Calculated properties

compound, symmetry, case, theory, remark, result, measured
BiSb3O8, C2, +2% biaxial strain in the (001) plane, r2SCAN+D4, -, mean clamped-ion dielectric constant 4.909; directionally averaged long-wavelength refractive index 2.216, -
NiAg₂In, #139, -, MACE-MPA-0 (machine-learned potential), -, E_form 0.04 eV/atom, -
CdZn₄SSe₄, #160, -, GW (G0W0@PBE), -, calculated VBM–CBM gap 1.78 eV, -
MgZnHg₂SeTe₃, #25, -, HSE06, -, E_form -0.56 eV/atom, -
PdPtAuCu₂, #8, at 10 GPa, r²SCAN, without LO-TO splitting, ω_max(Γ) 230 cm-1, -
Ga₂AlBSb₄, #156, +1% biaxial strain parallel to (0001), rev-vdW-DF2, -, calculated VBM–CBM gap 0.00 eV, -
K₂I₃Br, #12, -, PET-OMAD-S (machine-learned potential), -, average volume per atom 49.2 A^3/atom, -
tetragonal HfO₂, -, "under uniaxial strain of +2% in the [110] direction, other dimensions fixed", HSE06, -, calculated minimum direct energy gap 6.254 eV, unstrained HfO2 (phase not stated): smallest direct gap 5.9 eV
W₂Ta₃, #12, lattice parameters set to Nb₂Ta₃ values, PBEsol, without LO-TO splitting, ω_max(Γ) 163 cm-1, -
rock salt MgSe, -, "under uniaxial strain of +3.6% in the [001] direction, other dimensions fixed", r²SCAN, -, average nearest-neighbor distance 2.736 angstrom; minimum first-shell coordination distance d_min of Se 2.736 angstrom; longest Se bond length in the first coordination shell 2.835 angstrom, -
Y₂Fe₄Si₃Ge, #38, -, r²SCAN, -, average volume per atom 15.0 A^3/atom, -
Li₂MgSnSe₄, #82, -, HSE06, -, calculated VBM–CBM gap 2.82 eV, "Li2MgSnSe4 (orthorhombic diamond-like, Pmn21): band gap 2.62 eV (powder, 300 K, UV-vis-NIR diffuse reflectance)"
Al6WO12, R-3, -, r²SCAN, -, wavenumber of the lowest-lying optical phonon at the Brillouin zone centre (negative if imaginary) 191.2 cm-1, -
CdGeBr₄, #12, -, evGW0@r2SCAN, -, calculated VBM–CBM gap 3.94 eV, -
KGaO₂, #194, -, SevenNet-l3i5 (machine-learned potential), -, bulk modulus B 103 GPa, -
W3Si4, I4/mmm, -, r²SCAN, -, average volume per atom 13.7 A^3/atom, -
Bi₅SbWO₁₂, #1, -, PBEsol, -, wavenumber of the lowest-lying optical phonon at the Brillouin zone centre (negative if imaginary) 63.57 cm-1; mean clamped-ion dielectric constant 6.971; directionally averaged long-wavelength refractive index 2.640, -
Cs2SbOCl5, I4mm, -, HSE06, -, wavenumber of the lowest-lying optical phonon at the Brillouin zone centre (negative if imaginary) -31.90 cm-1, -
hcp Al, P63/mmc, "+1.6% uniaxial strain along [0001], other dimensions held", MS2, doubtful, E_strained − E_unstrained 1.941 meV atom⁻¹, -
RuNi₃, #139, -, AM05, -, electronic DOS in a window of about ±0.2 eV centered on the Fermi energy 1.557 states/eV per atom; Fermi velocity averaged over the Fermi surface 2.116 10⁵ m/s, -
Rb₂GeF₄Br₂, #139, +0.75% biaxial strain parallel to (100), PBEsol, without LO-TO splitting, ω_max(Γ) 552 cm-1, -
ScY₂AlN₄, #166, -, r²SCAN, -, harmonic mean of the directional hole effective masses 0.425 m_0, -
ReNCl4, I4, at 6 GPa, r2SCAN+rVV10, without LO-TO splitting, ω_max(Γ) 1029 cm-1, -
CrCuSe₄, #10, -, r²SCAN, -, average volume per atom 21.1 A^3/atom, -